Within GFN1-xTB (tight binding), Ga3P2As (P3m1) (+1.5% biaxial strain in the (0001) plane) is found to have a volume per atom of 23.5 Å3/atom.
Within r²SCAN, Ru6Zn2SiGe3 (I4mm) is found to have a volume per atom of 13.3 Å3/atom.
Within r²SCAN, Cs2SrF4 (I4/mmm) (at 2 GPa) is found to have a volume per atom of 22.7 Å3/atom.
Within PET-OMat-S (machine-learned potential), LaCuSi (P63/mmc) (-1.5% [11-20] uniaxial strain) is found to have a volume per atom of 21.3 Å3/atom. Measurements on unstrained LaCuSi (P63/mmc) find a volume of 21.41 Å³/atom (diffraction).
Ga2AlAsSb2 (I-4m2) was studied in DFT-LDA, where its volume per atom equals 21.0 Å3/atom.
Ti3V3Mo2WCo3 (Imm2) was studied in r²SCAN, where its volume per atom equals 13.5 Å3/atom.
Within GGA-PBEsol, BaCuP (P63/mmc) is found to have a volume per atom of 22.4 Å3/atom.
Within PET-OMat-S (machine-learned potential), Rh3AsP (I212121) is found to have a volume per atom of 14.9 Å3/atom.